rock-salt AlN, -3% uniaxial strain parallel to [110]
functional: r²SCAN
calculated band gap: 5.43 eV
experiment: unstrained AlN (P63mc): band gap 6.02 eV (298 K, direct)

CoSnBi [R-3m, no. 166]
functional: HSE06+D3(BJ)
volume: 20.1 Å³/atom

Pb2Cr3As2O2 [I-4m2, no. 119], (001) plane strained biaxially by -3%, remaining dimensions unchanged
functional: HSE
density of states within about 0.2 eV of the Fermi level: 0.275 states/eV per atom
spin polarisation near the Fermi level: 42.46 %
largest spin moment on one atom: 3.609 μB
energy relative to the unstrained cell: 24.50 meV/atom
mean in-plane stress, positive in tension: -8.064 GPa

In5GaN5As [P3m1, no. 156]
functional: GGA-PBEsol
density of states within about 0.4 eV of the Fermi level: 0.122 states/eV per atom

Li2ZnSn [F-43m]
functional: GGA-PBEsol
volume: 16.6 Å³/atom
experiment: Li2ZnSn (Fm-3m): volume 18.38 Å³/atom (diffraction)

Au2In2Bi [P3m1, no. 156]
functional: PET-OMAD-S (machine-learned potential)
elastic constant C11: 75.17 GPa
elastic constant C12: 74.15 GPa
elastic constant C13: 54.70 GPa
elastic constant C33: 71.95 GPa
elastic constant C44: 11.76 GPa

BiCo2F9 [P321]
functional: rSCAN
density of states within about 0.4 eV of the Fermi level: 0.521 states/eV per atom
spin polarisation near the Fermi level: -96.60 %
largest spin moment on one atom: 3.217 μB

CoPt [P4/mmm, no. 123], lattice fixed to that of RuPt
functional: MACE-MPA-0 (machine-learned potential)
lowest optical phonon at the zone centre (negative if imaginary): 116.0 cm⁻¹